Calculated properties

r²SCAN predicts that RuNiSi2 in P4/mmm (at 6 GPa) has a density of states within about 0.2 eV of the Fermi energy of 0.276 states/eV per atom and an average Fermi velocity of 5.310 10⁵ m/s. GGA-PBEsol predicts that CuAu-I-type PdMn (remark: not the ground state) has a density of states within about 0.2 eV of the Fermi energy of 0.443 states/eV per atom, an average Fermi velocity of 5.674 10⁵ m/s, a spin polarization near EF of -36.46 % and a largest local magnetic moment (spin contribution) of 3.776 μ_B. In experiments on PdMn (CuAuI type, P4/mmm), the ordered moment is 4.4 μB (for Mn, 298 K, neutron diffraction). LDA predicts that ordered Cd0.5Zn0.5O in P4mm (with the lattice vectors of SnZnO2) has a density of states within about 0.2 eV of the Fermi energy of 0.197 states/eV per atom and an average Fermi velocity of 4.858 10⁵ m/s. GGA-PBE gives SnPd3 in Pm-3m (on the lattice of CoPd3) (remark: doubtful) a density of states within about 0.2 eV of the Fermi energy of 0.223 states/eV per atom. LDA+SOC gives delta-HfN (-0.5% (001) biaxial strain) a density of states within about 0.2 eV of the Fermi energy of 0.296 states/eV per atom and an average Fermi velocity of 10.86 10⁵ m/s. GGA-PBEsol predicts that VNb2TaN4 in R3m (at 3 GPa) has a density of states within about 0.2 eV of the Fermi energy of 0.594 states/eV per atom. GGA-PBE predicts that NiPdGe2 in Pmn2_1 ([010] axis strained uniaxially by +2%) has a density of states within about 0.2 eV of the Fermi energy of 0.289 states/eV per atom. GGA-PBE gives TlCu2Te2 in I4/mmm (with the lattice vectors of Cu2TlSe2) a density of states within about 0.2 eV of the Fermi energy of 0.321 states/eV per atom. GGA-PBEsol predicts that C11b NbSi2 in I4/mmm has a density of states within about 0.2 eV of the Fermi energy of 0.315 states/eV per atom and an average Fermi velocity of 6.749 10⁵ m/s. LDA gives CoMnLi2As2 in P-4m2 ([100] axis strained uniaxially by +1.6%) (remark: doubtful) a density of states within about 0.2 eV of the Fermi energy of 0.696 states/eV per atom, a spin polarization near EF of -42.47 % and a largest local magnetic moment (spin contribution) of 1.791 μ_B. GGA-PBEsol predicts that Ni4Fe3Mn3 in P4/mmm ([110] axis strained uniaxially by +3.6%) (remark: doubtful) has a density of states within about 0.2 eV of the Fermi energy of 1.186 states/eV per atom, a spin polarization near EF of 31.66 %, a largest local magnetic moment (spin contribution) of 2.501 μ_B, a strain energy Es of 7.737 meV atom⁻¹ and an applied uniaxial stress (σ > 0 for tension) of 6.505 GPa. GGA-PBE gives TaNb3C4 in Pmmm (+1.5% uniaxial strain along [001]) a density of states within about 0.2 eV of the Fermi energy of 0.349 states/eV per atom. AM05 predicts that GeSiCSn in P3m1 has a density of states within about 0.2 eV of the Fermi energy of 0.067 states/eV per atom. r²SCAN predicts that ScGe2BiSe5 in P3m1 has a density of states within about 0.2 eV of the Fermi energy of 0.188 states/eV per atom. GGA-PBEsol gives rock-salt ZrN a density of states within about 0.2 eV of the Fermi energy of 0.325 states/eV per atom, an average Fermi velocity of 10.46 10⁵ m/s, a Voigt–Reuss–Hill shear modulus of 157.9 GPa, a VRH-averaged elastic modulus E of 395.4 GPa, an elastic modulus C11 of 583.9 GPa and an elastic modulus C12 of 106.4 GPa. In the lab, it shows a shear modulus of 159 GPa (NaCl type), a Young's modulus of 500 GPa (cubic), a C11 of 471 GPa (295 K, neutron scattering) and a C12 of 88 GPa (rock salt). GGA-PBEsol gives AlVHf3Si3 in Pm a density of states within about 0.2 eV of the Fermi energy of 0.333 states/eV per atom. r²SCAN gives Ni3Co3FeMn in P4mm ([001] axis strained uniaxially by +4.5%) a density of states within about 0.2 eV of the Fermi energy of 0.703 states/eV per atom, a spin polarization near EF of -56.46 % and a largest local magnetic moment (spin contribution) of 3.371 μ_B. WC gives NbAl2 in Fm-3m (remark: doubtful) a density of states within about 0.2 eV of the Fermi energy of 1.119 states/eV per atom and an average Fermi velocity of 3.710 10⁵ m/s. r²SCAN gives ordered AlAs0.25Sb0.75 in Cmmm (at 4 GPa) a density of states within about 0.2 eV of the Fermi energy of 0.412 states/eV per atom. LDA gives AlZn in Pm-3m a density of states within about 0.2 eV of the Fermi energy of 0.348 states/eV per atom and an average Fermi velocity of 16.69 10⁵ m/s. GGA-PBEsol predicts that CrB-type AlHf in Cmcm has a density of states within about 0.2 eV of the Fermi energy of 0.552 states/eV per atom and an average Fermi velocity of 4.907 10⁵ m/s. GGA-PBE predicts that ZnNiNb3 in I4mm ([100] axis strained uniaxially by +0.8%) has a density of states within about 0.2 eV of the Fermi energy of 0.699 states/eV per atom, a strain energy Es of 0.297 meV atom⁻¹ and an applied uniaxial stress (σ > 0 for tension) of 0.969 GPa. r²SCAN predicts that FeCrNa2F6 in C2/m has a density of states within about 0.2 eV of the Fermi energy of 0.322 states/eV per atom, a spin polarization near EF of -18.29 % and a largest local magnetic moment (spin contribution) of 3.416 μ_B. PBE+D3(BJ) predicts that Sb2Te3 in C2/c has a density of states within about 0.2 eV of the Fermi energy of 0.374 states/eV per atom and a ΔE relative to C2/m of 57.38 meV atom⁻¹. GGA-PBEsol predicts that TaTi in R-3m has a density of states within about 0.2 eV of the Fermi energy of 1.497 states/eV per atom, an average Fermi velocity of 4.180 10⁵ m/s and a ΔE relative to P-3m1 of -9.20 meV atom⁻¹. SCAN gives Na3Sb in Pmm2 ([010] axis strained uniaxially by +2.4%) (remark: doubtful) a density of states within about 0.2 eV of the Fermi energy of 0.215 states/eV per atom and an average Fermi velocity of 7.043 10⁵ m/s. GGA-PBEsol predicts that Ni3CoGe4 in Pm (-1.2% (001) biaxial strain) has a density of states within about 0.2 eV of the Fermi energy of 0.326 states/eV per atom, a strain energy Es of 2.914 meV atom⁻¹ and an average in-plane stress (tensile positive) of -2.988 GPa. GGA-PBE gives In3AsSb2 in P3m1 (remark: doubtful) a density of states within about 0.2 eV of the Fermi energy of 0.035 states/eV per atom. PBEsol+SOC predicts that InZrMgC in P-6m2 has a density of states within about 0.2 eV of the Fermi energy of 0.332 states/eV per atom. GGA-PBEsol gives MoTaHfC3 in P3m1 (+4.5% shear deformation between [1-100] and [11-20]) a density of states within about 0.2 eV of the Fermi energy of 0.390 states/eV per atom, a strain energy Es of 14.24 meV atom⁻¹ and a stress in shear of 9.174 GPa. revTPSS gives MnSb in P63/mmc a density of states within about 0.2 eV of the Fermi energy of 0.556 states/eV per atom, a spin polarization near EF of -6.79 % and a largest local magnetic moment (spin contribution) of 3.245 μ_B. In experiments on MnSb (P63/mmc), the ordered moment is 3.3 μB (powder, for Mn, 293 K, form factor extrapolated to H = 0, neutron diffraction). SCAN gives PtCrTe4 in P-3m1 a density of states within about 0.2 eV of the Fermi energy of 0.264 states/eV per atom, a spin polarization near EF of 6.28 % and a largest local magnetic moment (spin contribution) of 3.241 μ_B.